| Formula | Space group | System | Theory | Remark | Highest zone-center phonon [cm⁻¹] | experiment |
|---|---|---|---|---|---|---|
| HgZnCdSe3 | #9 | uniaxial strain ε = -2% along [010] | PET-OMat-S (machine-learned potential) | without LO-TO splitting | 198 | - |
| Rb5H4Cl | #71 | - | DFT-r2SCAN | without LO-TO splitting | 691 | - |
| Ti4FeNi | #123 | - | PET-OMat-S (machine-learned potential) | without LO-TO splitting | 329 | - |
| full-Heusler NbFe2Ga | - | - | DFT-PBEsol | without LO-TO splitting | 280 | - |
| PdPt3 | #139 | same cell size and shape as PdCu3 | DFT-HSE06 | without LO-TO splitting | 296 | - |
| Sr2SnO4 | #64 | at 10 GPa | rigid-ion Morse (force field) | doubtful: the result may have an error that comes from the set-up or the analysis; without LO-TO splitting | 859 | - |
| V3S2 | #139 | - | optB88-vdW | without LO-TO splitting | 389 | - |
| InGaSb2 | P-4m2 | - | DFT-r2SCAN | without LO-TO splitting | 212 | - |
| NbNiCu | #107 | - | DFT-PBEsol | without LO-TO splitting | 260 | - |
| In3YSb2Se6 | #8 | - | DFT-HSE06 | without LO-TO splitting | 199 | - |
| SrAgGaN | P4/nmm | - | PET-MAD-S 1.6 (machine-learned potential) | without LO-TO splitting | 754 | - |
| Ti2VCu | #131 | - | PET-MAD-S 1.6 (machine-learned potential) | without LO-TO splitting | 305 | - |
| SnGeTe | #129 | - | MACE-MPA-0 (machine-learned potential) | without LO-TO splitting | 118 | - |
| Pb4SSe3 | #166 | - | DFT-r2SCAN | without LO-TO splitting | 206 | - |
| Mg2Cd3Se3Te2 | #160 | uniaxial strain ε = -3.6% along [0001] | DFT-PBEsol | without LO-TO splitting | 313 | - |
| MgHg4STe4 | Imm2 | - | MACE-MPA-0 (machine-learned potential) | without LO-TO splitting | 254 | - |
| PbSnSSe | #10 | uniaxial strain ε = -0.5% along [100] | GAM | without LO-TO splitting | 185 | - |
| TaNbV4 | #216 | same cell size and shape as ZrNbV4 | DFT-HSE06 | without LO-TO splitting | 273 | - |
| Cd4ZnSeTe4 | #160 | - | DFT-r2SCAN | without LO-TO splitting | 190 | - |
| wurtzite BN | - | applied [1-100]–[11-20] shear of +3.38% | optPBE-vdW | without LO-TO splitting | 1115 | unstrained BN (hexagonal, AA' stacking, P63/mmc): highest zone-centre phonon 1366 cm⁻¹ (Raman spectroscopy) |
| SrPtZn2 | R-3m | - | PET-OMat-S (machine-learned potential) | without LO-TO splitting | 177 | - |
| RbK3Na4S4 | #107 | applied [100]–[001] shear of +5.4% | DFT-PBEsol | without LO-TO splitting | 241 | - |
| GaAlB2P4 | #38 | - | PBEsol+D3(BJ) | without LO-TO splitting | 683 | - |
| PtPdNi2Si2 | #99 | - | MACE-MPA-0 (machine-learned potential) | without LO-TO splitting | 423 | - |
| InAlB2N4 | #6 | - | DFT-PBEsol | without LO-TO splitting | 1070 | - |
| Li2TlPO4 | #121 | - | HSEsol | without LO-TO splitting | 1015 | - |
| rock-salt MgSe | Fm-3m | -3% uniaxial strain along [111] | DFT-HSE06 | without LO-TO splitting | 192 | - |
| BaSr2Tl3S3Cl3 | #8 | +2% isotropic strain within the (001) plane | DFT-PBEsol | without LO-TO splitting | 209 | - |
| Cd3Hg2SeTe4 | #160 | ε_biax = -2.4% in the (10-10) plane, all other strains zero | SevenNet-0 (machine-learned potential) | without LO-TO splitting | 156 | - |
| MgScZnPt | #99 | - | PET-MAD-S 1.6 (machine-learned potential) | without LO-TO splitting | 291 | - |
| Mg3Hg2Te5 | #160 | - | PET-MAD-S 1.6 (machine-learned potential) | without LO-TO splitting | 278 | - |
| AgNi7 | P4/mmm | - | DFT-PBEsol | without LO-TO splitting | 293 | - |